Simulation summary

| crystal | space group | measured | method | result |
|---|---|---|---|---|
| Hf3Zr4Fe2 | P-1, No. 2 | - | r²SCAN | volume 20.0 Å³/atom |
| pavonite (AgBi3S5) | - | band gap = 0.6 eV (polycrystal, 295 K, diffuse reflectance absorption edge) | HSE06 | calculated band gap 1.11 eV |
| Ce2O2(CN2) | P6_3/mmc, No. 194 | - | r²SCAN shifted to the HSE06 gap | refractive index at long wavelengths 1.95; electronic permittivity 3.81; refractive index at 589 nm 2.01; birefringence at long wavelengths 0.233; birefringence at 589 nm 0.230; Abbe number 18 |
| BaMgAuZn2 | Imm2 | - | r²SCAN | mean Bader basin volume (Ba) 27.1 Å³; mean Bader basin volume (Mg) 8.5 Å³; mean Bader basin volume (Au) 33.8 Å³; mean Bader basin volume (Zn) 24.4 Å³ |